MACE-MPA-0 (machine-learned potential) gives Mg2Zn2S3Se [P3m1] a heat of formation of -1.09 eV atom⁻¹.
PBEsol gives PdNiGe2 [Pmc21] (on the lattice of PdNiSi2) an average DOS within approximately ±0.2 eV of the Fermi level of 0.256 states/eV per atom.
PET-OMat-S (machine-learned potential) gives IrNi<sub>3</sub>Si<sub>2</sub> [P-3m1, #164] a K<sub>0</sub> of 228 GPa.
LAK predicts that a sheet of GaSbSTe2 (remark: doubtful) has a valence band maximum below the vacuum level of 5.72 eV.
PBEsol predicts that Al<sub>4</sub>As<sub>3</sub>Sb [R3m, #160] (biaxial ε<sub>∥</sub> = +2.4%, (10-10) plane) has a calculated energy band gap of 0.32 eV.
PBEsol gives Na<sub>2</sub>CrO<sub>2</sub> [Immm, #71] a net magnetization of 0.66 μ_B/atom.
r2SCAN predicts that bixbyite diindium trioxide (biaxial ε<sub>∥</sub> = -1%, (001) plane) has a density of 7.065 g/cc, an average nearest-neighbor distance of 2.136 Å, a minimum distance from In to its nearest neighbors of 2.130 Å, a distance from indium to the furthest atom in its first coordination sphere of 2.231 Å and an ε<sub>zz</sub> (z normal to the (001) plane) of 0.981 %. Experiment gives unstrained In2O3 (D5_3, Ia-3) a density of 7.179 g/cm³.
optB88-vdW predicts that Ga<sub>5</sub>P<sub>2</sub>As<sub>2</sub>Sb [I-4m2, #119] has a calculated direct band gap of 0.408 eV.
r2SCAN gives Ti<sub>6</sub>Ni<sub>16</sub>Ge<sub>7</sub> [Fm-3m, #225] (biaxial ε<sub>∥</sub> = +3.6%, (110) plane) an average DOS within approximately ±0.4 eV of the Fermi level of 0.680 states/eV per atom.
PBEsol predicts that CaSnO3 [R-3] (at 3 GPa) has a unit cell dimension a of 5.483 Å, a lattice parameter c of 15.07 Å, a density of 5.250 g/cc, an average nearest-neighbor distance of 2.094 Å, a minimum distance from O to its nearest neighbors of 2.052 Å and a distance from oxygen to the furthest atom in its first coordination sphere of 2.420 Å. Experiment gives CaSnO3 (R-3) at ambient pressure a = 5.487, c = 15.287 Å (diffraction). Experiment gives CaSnO3 (perovskite type, Pnma) at ambient pressure a density of 5.572 g/cm³ (X-ray cell volume).
PET-OMat-S (machine-learned potential) gives LaYAl<sub>2</sub>O<sub>6</sub> [I-42m, #121] (biaxial ε<sub>∥</sub> = -2%, (001) plane) a V/N of 10.5 Å3/atom.
PW91 predicts that Pd<sub>3</sub>Cu<sub>3</sub>Sn<sub>2</sub> [R3m, #160] (lattice fixed to that of Co<sub>3</sub>Cu<sub>3</sub>Sn<sub>2</sub>) has an average DOS within approximately ±0.2 eV of the Fermi level of 0.304 states/eV per atom.
PBE predicts that cubic SrTiO3 [Pm-3m] (+1% biaxial strain in the (001) plane) has a calculated energy band gap of 1.75 eV. As measured, unstrained SrTiO3 (cubic perovskite, Pm-3m) has a band gap of 3.2 eV.
PBEsol+D3(BJ) predicts that NaCl-type strontium monosulfide (under uniaxial strain of +1% in the [001] direction) has a lowest optical phonon frequency at Γ (imaginary shown as negative) of 184.0 1/cm.
PBE+D3(BJ) predicts that iridium disulphide (IrS<sub>2</sub>) [Pnma, #62] has a Hill shear modulus of 76.84 GPa and a Hill Young's modulus E<sub>H</sub> of 194.6 GPa.
PBEsol+D3(BJ) predicts that MgZn2Te3 [Cm] (+3% uniaxial strain along [100]) has a calculated direct band gap of 1.148 eV.